Simulation summary

Compound, Symmetry, System, Theory, Remark, Atomic volume [Å3/atom], measured
hcp Ag, "P63/mmc, No. 194", -, r2SCAN, -, 17.3, volume 17.81 Å³/atom (diffraction)
CuRh3, "Pm-3m, No. 221", -, PET-OMAD-S (machine-learned potential), -, 13.1, -
Al2PSb, P3m1, at 2 GPa, PBE, -, 24.4, -
SiGeO4, "Cmmm, No. 65", -, vdW-DF-C09, -, 8.8, -
hcp Y, -, -, PBE, -, 32.8, volume 33.79 Å³/atom (diffraction)
TiIrCoAl, P4mm, -, PBE, -, 13.6, -
GaAlP2, P3m1, +1% biaxial strain in the (0001) plane, PBEsol, -, 20.6, -
CdZn2Se2Te, "P3m1, No. 156", -, PET-OMAD-S (machine-learned potential), -, 26.1, -
YAgSn, "P63mc, No. 186", -, PBEsol, -, 22.9, -
Al4AsP3, P-4m2, -, PBEsol, -, 21.1, -
B3 BeS, -, -3% uniaxial deformation along [111], PBE, -, 14.3, -
In2GaSb3, "I-4m2, No. 119", -, PBE, -, 34.4, -
fcc Sr, -, -, AM05, -, 47.7, volume 56.32 Å³/atom (diffraction)
cubic CdF2, -, under an applied pressure of 9 GPa, PET-OMAD-S+D3(BJ) (machine-learned potential), -, 12.0, CdF2 (Fm-3m) at ambient pressure: volume 13.03 Å³/atom (diffraction)
Pt2CuAl, "P4/mmm, No. 123", -, EAM (force field), doubtful: it relaxed to a cell whose proportions differ from the given one's by over 8%, 14.0, -
rock-salt SnTe, Fm-3m, -, LDA, -, 30.4, volume 31.45 Å³/atom (diffraction)
InAl2As3, Imm2, -, PET-OMAD-S (machine-learned potential), -, 24.5, -
LaIn3, "Pm-3m, No. 221", +3% uniaxial deformation along [110], PET-OMAD-S (machine-learned potential), -, 26.3, -
wurtzite AlN, P63mc, -1% biaxial strain in the (0001) plane, r²SCAN+rVV10, -, 10.2, unstrained AlN (P63mc): volume 10.43 Å³/atom (diffraction)
W2IrPt, Pmm2, -, PET-OMAD-S (machine-learned potential), -, 14.9, -
hexagonal TaB2, -, -, PET-OMAD-S (machine-learned potential), -, 9.0, volume 8.90 Å³/atom (diffraction)
HfSiC2, R3m, -, LDA, -, 12.7, -
Ti4CN2, I4/mmm, -, PBEsol, -, 10.8, -
Ca4Se3O, "Pm-3m, No. 221", -, PET-OMAD-S (machine-learned potential), -, 22.8, -
half-Heusler LiAlSi, -, under an applied pressure of 10 GPa, PBEsol, -, 15.3, LiAlSi (F-43m) at ambient pressure: volume 17.38 Å³/atom (diffraction)
InP, -, -1% uniaxial deformation along [111], PBEsol, -, 25.2, unstrained InP (F-43m): volume 25.41 Å³/atom (diffraction)
rhombohedral GeTe, -, under biaxial strain of +1.5% in the (0001) plane, r2SCAN, -, 28.3, unstrained GeTe (Fm-3m): volume 27.16 Å³/atom (diffraction)
C15 ZrMo2, "Fd-3m, No. 227", under biaxial strain of +2.4% in the (001) plane, PBE, -, 18.7, unstrained ZrMo2 (Fd-3m): volume 17.92 Å³/atom (diffraction)
NiCoSi2, P4/mmm, -, PET-OMat-S (machine-learned potential), -, 10.9, -
Li2AuSn, "F-43m, No. 216", under an applied pressure of 16 GPa, LDA, -, 13.9, Li2AuSn (F-43m) at ambient pressure: volume 16.68 Å³/atom (diffraction)
merenskyite (PdTe2), -, -, PBE, -, 25.1, "volume 23.90 Å³/atom (113 K, diffraction)"
θ-TaN, -, under an applied pressure of 6 GPa, PBEsol, -, 10.5, TaN (P-6m2) at ambient pressure: volume 10.78 Å³/atom (diffraction)